Calculated properties

crystal & space group & theory & atomic volume [Å³ per atom] & measured \\
\hline
TlCdF2Cl & P4mm & DFT (LDA) & 19.6 & - \\
trigonal ZnGeS2 & P3m1, no. 156 & vdW-DF3-opt1 & 20.1 & - \\
Ga2AsSb & P3m1 & WC & 25.8 & - \\
tetragonal K2CdO2 & I4/mmm, no. 139 & MACE-MPA-0 (machine-learned potential) & 22.9 & K2CdO2 (Pbcn): volume = 19.20 Å³/atom (diffraction) \\